How well do first-principles methods describe C6H6BrN5 (P21)?

Volume
- calculated, r2SCAN+rVV10: 11.08 Å³/atom
- experiment: 11.60 Å³/atom (298 K, diffraction)